DFT results

crystal & symmetry & functional & AFQMC equilibrium volume [Å³/atom] & B$_0$ (AFQMC) [GPa] & measured \\
\hline
LiScSi$_2$O$_6$ & C2/c & AFQMC on the volume (with the RPA's size correction and r²SCAN's curve) & 10.97 & 111 & volume = 11.02 Å³/atom (diffraction), bulk modulus = 111 GPa (clinopyroxene HT-C2/c) \\
Cs3SbO4 & I-43m & AFQMC on the volume (with the RPA's size correction and r²SCAN's curve) & 24.99 & 25 & - \\